Calculated properties

Formula; Space group; Theory; Heat of formation [eV atom⁻¹]; observed
3R-LaCuO₂; -; r2SCAN+rVV10; -2.5; -
w-AlN; -; DFT-r2SCAN; -1.6; formation enthalpy -318.6 kJ/mol (hexagonal)
Sc₄Se₃S; Cmmm; DFT-r2SCAN; -1.9; -
Y₃Bi₂Se; P3̄m1; DFT-r2SCAN; -1.4; -
CoPdSn₄; P4/mmm; DFT-r2SCAN; -0.1; -
Ti2ON2; P1; DFT-HSE06; -2.0; -
Nb₆AlC₄; Cmcm; DFT-r2SCAN; -0.6; -
KV(HPO₄)(PO₄); Pc; r2SCAN+U; -2.3; -
Th₅Pd₂; C2/c; DFT-r2SCAN; -0.4; -
Sr₃Hg₂; P4/mbm; DFT-PBEsol; -0.5; -
Sr₃Sc₄O₉; R3; DFT-r2SCAN; -3.5; -
Ba₃Co₂O₉; R3̄c; DFT-r2SCAN; -1.8; -
BaLa₄Cu₄FeO₁₃; P4/m; r2SCAN+U; -2.4; -
Sc₄NiPt₂; R3̄m; DFT-r2SCAN; -1.0; -
CdSbS₂Br; C2/m; r2SCAN+rVV10; -0.7; -
ZrNi4As2; P42/mnm; DFT-r2SCAN; -0.6; -
BaCa₂MgSi₂O₈; P3̄; DFT-r2SCAN; -3.3; -
Ca₂CuNiN₂; Pmmm; DFT-r2SCAN; -0.7; -
Nb₄Cr₂Si₅; Ibam; DFT-r2SCAN; -0.5; -
AlSiO₃; P3̄1m; r2SCAN0; -3.0; -
Ag₂InBS₄; I4̄; r2SCAN+rVV10; -0.4; -
Tl₃FeCl₅; I4/mcm; DFT-r2SCAN; -1.2; -
Na2Bi4O7; C2/c; r2SCAN+rVV10; -1.4; -
CaHg₂Se₂S; Cmc2₁; r2SCAN+rVV10; -0.8; -
MnGaGe; P4/nmm; DFT-r2SCAN; -0.1; -
Nb₅Al₂C₃; R3̄m; r2SCAN+rVV10; -0.6; -
BaSr₃Zr₄O₁₂; Pm; DFT-r2SCAN; -3.6; -
TiGe₂O₆; P4₂/mnm; DFT-HSE06; -2.2; -
Bi3Se4; R-3m; r2SCAN+D4; -0.3; formation enthalpy -0.3028 eV/atom (powder, 298 K, EMF of concentration cells)
Hg₄Se₃S; P3₂21; r2SCAN+rVV10; -0.2; -
CsIr₂P₂; I4/mmm; DFT-r2SCAN; -0.8; -
SnGe₂O₆; C2/c; r2SCAN+rVV10; -1.8; -